When Cs2NaCoC6N6 [Fm-3m] (+3.6% biaxial strain in the (001) plane) is calculated with r2SCAN, the volume is 21 Å³ per atom.

We ran r²SCAN+rVV10 on Sn₃Si₃C₄Ge₂ [No. 156] (at 1 GPa) and found that its volume is 17 Å³ per atom.

When UCoSb2 [P4/nmm] is calculated with LDA (remark: not the ground state; doubtful), the volume is 20 Å³ per atom.

We ran MACE-MPA-0 (machine-learned potential) on Nb3W2Mo4 [P-3m1] and found that its volume is 17 Å³ per atom.

When CsCa2BiO5 [Immm] is calculated with r2SCAN, the volume is 16 Å³ per atom.

When Ni2AuIn4 [R-3m] is calculated with r2SCAN, the volume is 20 Å³ per atom.

We ran PBEsol on Y₂Ag₂MgGa₂ [No. 2] (ordered P-1 structure) and found that its volume is 20 Å³ per atom.

When Ba₃Sr₃Ir₃Al₂Ga [No. 8] (+1.6% strain applied along the [010] axis) is calculated with PBEsol, the volume is 34 Å³ per atom.

When HfCoNiSi₂ [No. 66] is calculated with MACE-MPA-0 (machine-learned potential), the volume is 14 Å³ per atom.

We ran PET-OMAD-S (machine-learned potential) on ZnGa₃AsTe₄ [No. 1] and found that its volume is 28 Å³ per atom.

When FeSi-type PtAl (+1% strain applied along the [110] axis) is calculated with MACE-MPA-0 (machine-learned potential), the volume is 15 Å³ per atom.

When Ta3Ru3Pd2 [Pmmm] is calculated with PET-OMat-S (machine-learned potential), the volume is 16 Å³ per atom.

When Ir2NiAg3 [C2/m] is calculated with MACE-MPA-0 (machine-learned potential), the volume is 15 Å³ per atom.

When SiCl₂F₃I [No. 64] (at 1 GPa) is calculated with rVV10, the volume is 21 Å³ per atom.

When LaIr2Al2 [I4/mmm] is calculated with SevenNet-l3i5 (machine-learned potential), the volume is 19 Å³ per atom.

When MnMoP₂ [No. 194] is calculated with r2SCAN (remark: doubtful), the volume is 14 Å³ per atom.

When Ba₃Cr₂O₈ [No. 166] ((10-10) plane strained biaxially by +1.5%) is calculated with PBEsol, the volume is 15 Å³ per atom. Measurements on unstrained Ba3Cr2O8 (R-3m) find a volume of 15.74 Å³/atom (diffraction).

When Mn₂CoGe [No. 123] ((001) plane strained biaxially by -3%) is calculated with PBEsol, the volume is 11 Å³ per atom.

We ran r²SCAN+SOC on ZrNbMo2Cr4C4 [I4mm] (at 7.5 GPa) and found that its volume is 11 Å³ per atom.

When NbMo₃SSe₇ [No. 156] is calculated with r²SCAN+rVV10, the volume is 21 Å³ per atom.

When CoInSn [No. 216] is calculated with MS-PBEl, the volume is 19 Å³ per atom.

When LuSc3In2F14 [Imm2] is calculated with PBEsol, the volume is 15 Å³ per atom.

When W₂CoIr [No. 51] ((010) plane strained biaxially by -2.25%) is calculated with r2SCAN, the volume is 14 Å³ per atom.

When TiTaO4 [I-4m2] is calculated with MACE-MPA-0 (machine-learned potential), the volume is 13 Å³ per atom.